DFT (r2SCAN) run on tetragonal Ti5CN4 [I4/m] finished: ρ = 5.290 g/cc, average nearest-neighbor distance = 2.108 Å, a-axis length = 6.738 Å, c = 4.250 Å, mean distance between the titanium site and the 6 closest atoms = 2.129 Å
r2SCAN+rVV10 run on rhombohedral Ge2ScSbTe5 [R3m] finished: ρ = 5.876 g/cc, average nearest-neighbor distance = 2.873 Å, a-axis length = 4.151 Å, c = 53.97 Å, mean distance between the scandium site and the 6 closest atoms = 2.936 Å
DFT (PBEsol) run on orthorhombic Zr2SrBaO6 [Fmm2] (remark: doubtful: the cells may differ in a second way, such as a distortion that only some of them made, so their differences needn't come from the stated change) finished: ρ = 5.919 g/cc, average nearest-neighbor distance = 2.209 Å
DFT (PBEsol) run on tetragonal TaHfSr2O6 [P4/mmm] finished: ρ = 7.831 g/cc, average nearest-neighbor distance = 2.183 Å, a-axis length = 5.740 Å, c = 4.058 Å, mean distance between the tantalum site and the 6 closest atoms = 2.009 Å
DFT (r2SCAN) run on cubic TaK2SbO6 [Fm-3m] finished: ρ = 6.311 g/cc, average nearest-neighbor distance = 2.151 Å, a-axis length = 7.947 Å, mean distance between the antimony site and the 6 closest atoms = 1.987 Å
DFT (PBEsol) run on PbSnSSe [P21/m] finished: ρ = 6.994 g/cc, average nearest-neighbor distance = 2.908 Å
DFT (PBEsol) run on antifluorite Mg2Sn [Fm-3m] finished: ρ = 3.623 g/cc, average nearest-neighbor distance = 2.920 Å, a-axis length = 6.744 Å, mean distance between the tin site and the 8 closest atoms = 2.920 Å [expt.: density 3.53 g/cm³ (298 K), a = 6.77 Å (fluorite type)]
DFT (PBE) run on orthorhombic NbLiSO [Imm2] finished: ρ = 3.885 g/cc, average nearest-neighbor distance = 2.111 Å, a-axis length = 7.147 Å, b = 7.364 Å, c = 9.610 Å
DFT (PBE) run on Ti2MoRu [P2/m] finished: ρ = 7.933 g/cc, average nearest-neighbor distance = 2.611 Å, a-axis length = 2.837 Å, b = 4.191 Å, c = 5.205 Å, ∠(a, c) of the conventional cell = 98.05 °
DFT (PBE) run on rhombohedral Al3Ga2Sb4As [R3m] finished: ρ = 4.487 g/cc, average nearest-neighbor distance = 2.631 Å, a-axis length = 4.346 Å, c = 53.09 Å, mean distance between the antimony site and the 4 closest atoms = 2.680 Å
DFT (PBEsol) run on cubic MnCo3Fe4 [Im-3m] finished: ρ = 8.589 g/cc, average nearest-neighbor distance = 2.427 Å, a-axis length = 5.604 Å, mean distance between the manganese site and the 8 closest atoms = 2.427 Å
DFT (r2SCAN) run on tetragonal HgNa2I4 [I-4] finished: ρ = 4.072 g/cc, average nearest-neighbor distance = 2.907 Å, a-axis length = 6.801 Å, c = 13.30 Å, mean distance between the sodium site and the 4 closest atoms = 3.074 Å
DFT (PBEsol) run on TiVO4 [Cmmm] finished: ρ = 4.458 g/cc, average nearest-neighbor distance = 1.925 Å, a-axis length = 6.455 Å, b = 6.514 Å, c = 2.884 Å, mean distance between the vanadium site and the 6 closest atoms = 1.925 Å
DFT (PBE) run on orthorhombic AlIn3Sb2P2 [Amm2] finished: ρ = 4.750 g/cc, average nearest-neighbor distance = 2.595 Å, a-axis length = 4.391 Å, b = 8.685 Å, c = 12.41 Å, mean distance between the antimony site and the 4 closest atoms = 2.778 Å
DFT (PBE) run on orthorhombic InY2N3 [Immm] finished: ρ = 6.509 g/cc, average nearest-neighbor distance = 2.411 Å, a-axis length = 3.441 Å, b = 4.882 Å, c = 10.16 Å, mean distance between the yttrium site and the 6 closest atoms = 2.419 Å
DFT (PBE) run on zinc blende SiGe, +1.5% (001) biaxial strain finished: ρ = 3.712 g/cc, average nearest-neighbor distance = 2.446 Å, shortest Si–neighbor distance in the first coordination shell = 2.446 Å, maximum first-shell Si–neighbour separation r_max = 2.446 Å, ε⊥ (normal to the (001) plane) = -1.076 %
DFT (r2SCAN) run on monoclinic HfZrSi4 [C2/m] finished: ρ = 6.421 g/cc, average nearest-neighbor distance = 2.557 Å, a-axis length = 14.75 Å, b = 3.662 Å, c = 7.315 Å, ∠(a, c) of the conventional cell = 90.01 °
DFT (PBEsol) run on cubic perovskite ZrSrO3 finished: ρ = 5.370 g/cc, average nearest-neighbor distance = 2.233 Å, a-axis length = 4.124 Å, mean distance between the strontium site and the 12 closest atoms = 2.916 Å [expt.: density 5.48 g/cm³ (cubic, theoretical density), a = 4.154 Å (cubic perovskite)]
DFT (PBE) run on tetragonal LaSi2TaO8 [I-4] finished: ρ = 6.407 g/cc, average nearest-neighbor distance = 1.758 Å, a-axis length = 4.833 Å, c = 11.19 Å, mean distance between the lanthanum site and the 8 closest atoms = 2.453 Å
DFT (PBE) run on tetragonal HfZrCa2O6 [P4/mmm] finished: ρ = 5.274 g/cc, average nearest-neighbor distance = 2.230 Å, a-axis length = 4.125 Å, c = 8.251 Å, mean distance between the calcium site and the 12 closest atoms = 2.917 Å
DFT (PBEsol) run on cubic Li3As [Fm-3m] finished: ρ = 2.779 g/cc, average nearest-neighbor distance = 2.648 Å, a-axis length = 6.116 Å, mean distance between the arsenic site and the 8 closest atoms = 2.648 Å [expt.: a = 6.214 Å (powder X-ray diffraction); Li3As (Na3As type, P63/mmc): density 2.42 g/cm³]
DFT (PBEsol) run on K [Im-3m] finished: ρ = 0.939 g/cc [expt.: density 862 kg/m³ (cubic, 298 K)]
rev-vdW-DF2 run on epsilon-GaTe [P-6m2] finished: ρ = 5.340 g/cc, average nearest-neighbor distance = 2.572 Å, a-axis length = 4.110 Å, c = 16.78 Å, minimum Ga–neighbor distance d_min = 2.450 Å [expt.: GaTe (monoclinic, C2/m): density 5.44 g/cm³]
DFT (PBE) run on tetragonal VHfN2 [P4/mmm] (remark: not the ground state) finished: ρ = 10.14 g/cc, average nearest-neighbor distance = 2.191 Å, a-axis length = 3.099 Å, c = 4.391 Å, mean distance between the vanadium site and the 6 closest atoms = 2.192 Å
DFT (PBE) run on rhombohedral Sn2CSi [R3m] finished: ρ = 5.271 g/cc, average nearest-neighbor distance = 2.172 Å, a-axis length = 3.920 Å, c = 19.71 Å, mean distance between the carbon site and the 4 closest atoms = 2.242 Å
DFT (PBEsol) run on hexagonal AlN [P6_3/mmc], NiAs-type input structure finished: ρ = 4.024 g/cc, average nearest-neighbor distance = 2.038 Å, a-axis length = 2.836 Å, c = 4.856 Å, minimum Al–neighbor distance d_min = 2.038 Å [expt.: AlN (point group 6mm, P63mc): density 3.26 g/cm³]
DFT (LDA) run on Au finished: ρ = 19.36 g/cc [expt.: density 19.3 g/cm³ (fc cubic, 293 K)]
DFT (r2SCAN) run on monoclinic CuBO2 [P2_1/c] finished: ρ = 3.959 g/cc, average nearest-neighbor distance = 1.489 Å, a-axis length = 6.466 Å, b = 4.548 Å, c = 6.258 Å, ∠(a, c) of the conventional cell = 104.1 °
DFT (PBEsol) run on rhombohedral NbSiC2 [R3m] finished: ρ = 4.957 g/cc, average nearest-neighbor distance = 1.954 Å, a-axis length = 3.185 Å, c = 16.59 Å, mean distance between the niobium site and the 4 closest atoms = 2.073 Å
DFT (PBEsol) run on trigonal Al2CuAg [P-3m1] finished: ρ = 5.635 g/cc, average nearest-neighbor distance = 2.513 Å, a-axis length = 3.805 Å, c = 5.296 Å, mean distance between the silver site and the 8 closest atoms = 2.668 Å
DFT (PBE) run on Li2BiNbO6 [R3] finished: ρ = 5.994 g/cc, average nearest-neighbor distance = 1.984 Å, a-axis length = 5.281 Å, c = 14.17 Å, mean distance between the bismuth site and the 6 closest atoms = 2.138 Å
DFT (LDA) run on Sr2TiSnO6 [P4mm] finished: ρ = 5.891 g/cc, average nearest-neighbor distance = 2.078 Å, a-axis length = 5.565 Å, c = 3.985 Å, mean distance between the strontium site and the 8 closest atoms = 2.753 Å